* monoclinic AgCsH2 [C2/c, #15]: r2SCAN formation energy -0.1 eV/atom
* LiBSe2 [I-42d]: r2SCAN electronic permittivity by r2SCAN 5.77
* Mo7(PO4)2(P2O7)5 [C2/m]: r2SCAN+U volume 13 Å³/atom
* tetragonal AuLaSb2 [P4/nmm, #129]: HSE06 calculated band gap 0.0 eV [measured: band gap = 0 eV (a metal, no gap)]